DFT results

With WC, we obtain for Ni2GeSi (Pmc21) a V/N of 12.6 Å3/atom.
With CHGNet 0.3.0 (machine-learned potential), we obtain for FeB-type HfSi (Pnma) a V/N of 17.2 Å3/atom. When it is measured, the volume is 16.97 Å³/atom (diffraction).
With DFT (PBEsol), we obtain for TiPtSe<sub>2</sub>Te<sub>2</sub> (P3m1, trigonal) (1/1 superlattice) a crystallographic density D<sub>x</sub> of 7.878 g cm⁻³, an average distance from each atom to its closest neighbor of 2.603 Å, a lattice constant a of 3.767 Å, a c-axis lattice parameter of 11.25 Å, an average distance d<sub>avg</sub> from Pt to the 6 nearest atoms of 2.576 Å and an average distance d<sub>avg</sub> from Ti to the 6 nearest atoms of 2.679 Å.
Calculations on AlInGa2Sb4 (P-4m2) (2 + 2 superlattice) with DFT (PBE) yield a crystallographic density D<sub>x</sub> of 5.035 g cm⁻³, an average distance from each atom to its closest neighbor of 2.724 Å, a lattice constant a of 4.474 Å, a c-axis lattice parameter of 25.32 Å, an average distance d<sub>avg</sub> from In to the 4 nearest atoms of 2.836 Å and an average distance d<sub>avg</sub> from Al to the 4 nearest atoms of 2.711 Å.
Calculations on HfSi<sub>2</sub>C<sub>3</sub> (P6<sub>3</sub>mc, hexagonal) with SCAN yield a V/N of 12.0 Å3/atom.
Calculations on TiAu (P-3m1, trigonal) (4/4 superlattice) with DFT (PBE) yield a crystallographic density D<sub>x</sub> of 11.47 g cm⁻³, an average distance from each atom to its closest neighbor of 2.843 Å, a lattice constant a of 2.960 Å, a c-axis lattice parameter of 18.67 Å, an average distance d<sub>avg</sub> from Au to the 12 nearest atoms of 2.953 Å and an average distance d<sub>avg</sub> from Ti to the 12 nearest atoms of 2.901 Å.
Calculations on MgZnO<sub>2</sub> (P-4m2, tetragonal) (4/4 superlattice) with PET-MAD-S 1.6 (machine-learned potential) yield a V/N of 11.8 Å3/atom.
With optB88-vdW, we obtain for HfCoNi (P-4m2, tetragonal) (2/2 superlattice) a N(E) within ~0.4 eV of E<sub>F</sub> of 1.079 states/eV per atom, a spin polarization near the Fermi level of -7.68 % and a largest atomic spin magnetic moment of 0.201 Bohr magnetons.
Calculations on Co<sub>2</sub>PdPtNi<sub>2</sub> (P3m1, trigonal) (1/1 superlattice) with DFT (PBEsol) yield a V/N of 12.2 Å3/atom.
Calculations on WMoSe<sub>2</sub>S<sub>2</sub> (P-6m2, hexagonal) (4/4 superlattice) with GFN1-xTB (tight binding) (remark: doubtful) yield a m<sub>e</sub>* of 0.96 m_0.
Calculations on Au<sub>2</sub>AlPbO<sub>4</sub> (P-6m2, hexagonal) (2/2 superlattice) with DFT (PBE) yield a crystallographic density D<sub>x</sub> of 10.15 g cm⁻³, an average distance from each atom to its closest neighbor of 2.077 Å, a lattice constant a of 3.180 Å, a c-axis lattice parameter of 25.85 Å, an average distance d<sub>avg</sub> from Pb to the 6 nearest atoms of 2.337 Å and an average distance d<sub>avg</sub> from Al to the 6 nearest atoms of 2.036 Å.
With rev-vdW-DF2, we obtain for an atomically thin sheet of cobalt bromide (parallel-stacked bilayer with Br directly above non-interfacial Br) a lattice constant a of 3.682 Å, an average distance from each atom to its closest neighbor of 2.567 Å, a thickness between the outermost atoms of 8.965 Å and an interlayer separation d (center to center) of 6.086 Å.